Simulation summary

formula; space group; case; theory; result; measured
tetragonal CdNa8; I4/mmm; -; r2SCAN+rVV10; ΔEf 0.00 eV/atom; -
orthorhombic AgPrZn; Imm2; -; phonons alone in r2SCAN, at 300 K; electron mean free path λ at room temperature (r2SCAN) 3.2 nm; -
monoclinic CaH2O7P2; C2/c; -; r2SCAN+rVV10; ΔEf -2.36 eV/atom; -
monoclinic CrO6PtSb; P21; gap: own, wavelength: 589, thickness: 50; r2SCAN+U with independent particles and r2SCAN+U's gap; "polarization anisotropy of the absorption onset 0.56 eV; abs. coeff. (589 nm) 4.27 per μm; maximum theoretical power conversion efficiency (PCE) of a solar absorber layer 50 nm thick 8.1 %; high-frequency dielectric constant ε∞ in the independent-particle approximation 6.41"; -
tetragonal Ni2SbY5; I4/mcm; -; GGA-PBEsol; incompressibility 69 GPa; -
monoclinic FeO6Sr2Ta; P21/c; -; r2SCAN+U; cell volume per atom 12.5 Å3/atom; volume = 12.57 Å³/atom (diffraction)
tetragonal AsO5P; P41212; -; r²SCAN; cell volume per atom 10.9 Å3/atom; AsO5P (P212121): volume = 11.14 Å³/atom (diffraction)
triclinic Ga2O7Si2; P-1; -; HSE06, of the electrons alone, at long wavelengths; "birefringence magnitude 0.039; real part of the refractive index 1.708"; -
strontianite (CO3Sr); -; -; r²SCAN; "G 33 GPa; modulus of elasticity in tension 85 GPa"; shear modulus = 32 GPa (strontianite (aragonite type), single crystal, 298 K, from single-crystal stiffnesses, Brillouin spectroscopy)
orthorhombic CGaHf3; Cmcm; -; r2SCAN, intrinsic part, bands filled at 300 K; "unconventional spin Hall conductivity (r²SCAN, spin polarisation along the spin flow) 59 ħ/e S/cm; spin Hall conductivity (r2SCAN) -136 ħ/e S/cm"; -
Ba4CaZr5O15; P4/mmm; -; r²SCAN; ΔEf -3.56 eV/atom; -
AuCd3; Pm-3m; (111) surface; r²SCAN; specific surface energy 0.45 J/m²; -
orthorhombic GaNTi3; Cmcm; -; r²SCAN; ΔEf -1.18 eV/atom; -
orthorhombic GaLiSTe; I212121; -; strained cells' stresses (r2SCAN+rVV10); longitudinal (P-wave) modulus fed into AMSET 65 GPa; -
(1 1 0) tetragonal BC2Y2 surface; I4/mmm; -; r²SCAN; electron work function 2.53 eV; -
tetragonal La5SbTe4; I4/mmm; -; r2SCAN, intrinsic part, bands filled at 300 K; "unconventional spin Hall conductivity (r²SCAN, spin polarisation along the spin flow) 35 ħ/e S/cm; spin Hall conductivity (r2SCAN) -77 ħ/e S/cm"; -